First-principles data

La2PdSiO6 (space group P4/mmm, tetragonal); GGA-PBE; ρ 6.856 g cm⁻³; mean nearest-neighbour distance 2.031 Å; unit-cell parameter a 3.888 Å; unit-cell parameter c 8.146 Å; average of the 4 shortest interatomic distances from the Pd site 1.944 Å
ZrMo3Si2Ge2 (space group Pmm2, orthorhombic), at a pressure of 12 GPa; GGA-PBE; ρ 7.928 g cm⁻³; mean nearest-neighbour distance 2.565 Å; average of the 12 shortest interatomic distances from the Mo site 2.793 Å
ScMnSe3 (space group C2/m); rev-vdW-DF2; ρ 4.815 g cm⁻³; mean nearest-neighbour distance 2.497 Å; unit-cell parameter a 6.455 Å; b lattice parameter 12.10 Å; unit-cell parameter c 6.280 Å; conventional-cell β 108.7 deg
ordered IrGe0.25Si0.75 (space group Pm, monoclinic); GGA-PBE; ρ 12.96 g cm⁻³; mean nearest-neighbour distance 2.440 Å; unit-cell parameter a 5.588 Å; b lattice parameter 3.361 Å; unit-cell parameter c 6.314 Å; conventional-cell β 90.09 deg
Zr3GeSi2N8 (space group Pm); GGA-PBEsol; ρ 4.544 g cm⁻³; mean nearest-neighbour distance 1.859 Å; unit-cell parameter a 7.867 Å; b lattice parameter 3.221 Å; unit-cell parameter c 8.044 Å; conventional-cell β 112.7 deg
HfTa2O6 (space group I4/mmm, tetragonal); GGA-PBEsol; ρ 11.42 g cm⁻³; mean nearest-neighbour distance 2.148 Å; unit-cell parameter a 3.537 Å; unit-cell parameter c 14.79 Å; average of the 8 shortest interatomic distances from the Ta site 2.148 Å
rock-salt lanthanum monoarsenide (space group Fm-3m, cubic); GGA-PBE; ρ 5.980 g cm⁻³; mean nearest-neighbour distance 3.096 Å; unit-cell parameter a 6.193 Å; average of the 6 shortest interatomic distances from the As site 3.096 Å; vs experiment: a = 6.14 Å (rock salt)
Sr2LaNbO6 (space group P4/mmm); GGA-PBEsol; ρ 5.292 g cm⁻³; mean nearest-neighbour distance 2.240 Å; unit-cell parameter a 4.288 Å; unit-cell parameter c 8.585 Å; average of the 6 shortest interatomic distances from the La site 2.230 Å
AlB2-type CaSi2 (space group P6/mmm); GGA-PBEsol; ρ 2.690 g cm⁻³; mean nearest-neighbour distance 2.606 Å; unit-cell parameter a 4.054 Å; unit-cell parameter c 4.175 Å; shortest interatomic distance involving Ca 3.136 Å; vs experiment: CaSi2 (C12, R-3m): density = 2.5 g/cm³
InB5N2Sb4 (space group P3m1, trigonal); r²SCAN; ρ 5.860 g cm⁻³; mean nearest-neighbour distance 1.986 Å; unit-cell parameter a 3.586 Å; unit-cell parameter c 17.40 Å; mean distance between the N site and its first-shell neighbors 1.886 Å
LuScSi2O7 (space group C2, monoclinic); GGA-PBE; ρ 4.748 g cm⁻³; mean nearest-neighbour distance 1.738 Å; unit-cell parameter a 6.693 Å; b lattice parameter 8.746 Å; unit-cell parameter c 4.744 Å; conventional-cell β 102.2 deg
CrMoN2 (space group P-3m1, trigonal); GGA-PBE (remark: doubtful); ρ 7.988 g cm⁻³; mean nearest-neighbour distance 2.075 Å; unit-cell parameter a 2.798 Å; unit-cell parameter c 5.396 Å; average of the 6 shortest interatomic distances from the Cr site 2.043 Å
Li7SbO6 (space group R3); GGA-PBE; ρ 3.318 g cm⁻³; mean nearest-neighbour distance 1.939 Å; unit-cell parameter a 5.603 Å; unit-cell parameter c 14.71 Å; average of the 6 shortest interatomic distances from the Sb site 2.036 Å; vs experiment: a = 5.393, c = 15.084 Å (diffraction)
GeTiO4 (space group P63); GGA-PBEsol; ρ 2.382 g cm⁻³; mean nearest-neighbour distance 1.751 Å; unit-cell parameter a 5.610 Å; unit-cell parameter c 9.438 Å; average of the 4 shortest interatomic distances from the Ti site 1.797 Å
Al3PNSb (space group Imm2, orthorhombic); GGA-PBE; ρ 3.604 g cm⁻³; mean nearest-neighbour distance 2.228 Å; unit-cell parameter a 3.673 Å; b lattice parameter 3.861 Å; unit-cell parameter c 16.09 Å; mean distance between the Al site and its first-shell neighbors 2.253 Å
barium aluminum tantalate (space group P4/mmm, tetragonal); GGA-PBE; ρ 7.303 g cm⁻³; mean nearest-neighbour distance 2.148 Å; unit-cell parameter a 4.033 Å; unit-cell parameter c 8.090 Å; average of the 6 shortest interatomic distances from the Al site 2.029 Å